At the the study of a defect (r2SCAN, against HSE06's band edges) level, interstitial Al in X2-Y2SiO5 (space group C2/c) shows a defect's formation energy in mid-gap, under the growth that favours it of 0.98 eV and an interstitial's formation energy in mid-gap, from its element of -0.12 eV.

According to r2SCAN, W31Zn (space group Fm-3m) has a density of 18.88 g/cm³, an energy above competing phases of 35 meV/atom, a cohesive energy of 7.73 eV/atom and a states at Fermi level of 0.39 per eV per atom.

At the r2SCAN level, CrFe3As4 (space group Pm) shows a net magnetic moment of 0.00 μB per atom.

At the r2SCAN level, Ca7TaSi4O17F (space group Pc) shows a density of 3.66 g/cm³, an energy above competing phases of -11 meV/atom and a cohesive energy of 6.38 eV/atom.

At the RPBE level, a (001)-oriented Nb2S surface (space group P4/nmm) (slab: large) shows an adsorption energy of H by RPBE of 0.63 eV, an adsorption energy of Cl by RPBE of 0.04 eV and an adsorption energy of H less that of Cl by RPBE of 0.60 eV.

According to r2SCAN, Mn2FeIr (space group F-43m) has a calculated band gap of 0.00 eV.

At the r2SCAN level, Bi7Al8W(BO3)16 (space group C2) shows a volume of 13.3 Å³ per atom.

At the HSE06 level, CuMnO2 (space group C2/m) shows a calculated least direct gap of 2.48 eV.

At the HSE06 level, perovskite CdSnO3 shows a calculated band gap of 2.56 eV. When CdSnO3 (Pnma) is measured, the band gap is 3.0 eV (powder).

According to r2SCAN, the (111) surface of BiScO3 (space group C2/c) has a semilocal electron affinity of 2.24 eV and a semilocal ionisation energy of 5.57 eV.

According to r2SCAN, ZrMn6Ge6 (space group P6/mmm) has a formation energy of -0.28 eV per atom.

At the r2SCAN+U level, Y2VO5 (space group C2/c) shows a bulk modulus of 96 GPa.

At the r2SCAN level, CaPt4Ga2 (space group I4/mmm) shows a shear modulus of 26 GPa and a Young's modulus of 73 GPa.

According to r2SCAN+U, Mn7Si3O14 (space group P21) has a net magnetic moment of 0.00 μB per atom.

According to r2SCAN, a (112)-oriented Nb6Mo5Os surface (space group Immm) has a work function of 4.01 eV.

At the r2SCAN level, an interstitial F atom (F_i) in CoAl3 (space group C2/m) shows a binding energy of one added F atom of 2.58 eV, a volume that one added F atom takes up of 6.5 Å³ and a change of the cell's net moment with one F atom added of 0.00 μB.

At the r2SCAN+rVV10 level, Ho2CuGe4O12 (space group P-1) shows a density of 5.91 g/cm³ and an energy above competing phases of 66 meV/atom.

At the r2SCAN+rVV10 level, GeO (space group P212121) shows a bulk modulus of 37 GPa.

At the r2SCAN+rVV10 level, Zr2PSe2 (space group R-3m) shows a shear modulus of 32 GPa and a Young's modulus of 79 GPa.

At the r2SCAN level, CsTbS2 (space group P63/mmc) shows a density of 5.05 g/cm³ and an energy above competing phases of -146 meV/atom.

According to G0W0 with spin-orbit coupling, MgZnSnO4 (space group Imma) has a calculated band gap of 4.63 eV.

According to HSE06, LaTa2Sb(PO4)4(SO4)2 (space group P1) has a net magnetic moment of 0.00 μB per atom.

According to r2SCAN, Ti47MoIn16 (space group Cm) has a net magnetic moment of 0.04 μB per atom.

At the r2SCAN level, half-Heusler LiMgSb (space group F-43m) shows a binding energy of a hydrogen-like donor of 29.8 meV, an orbital radius of a hydrogen-like donor of 19.2 Å and a static permittivity that screens a point charge of 12.4.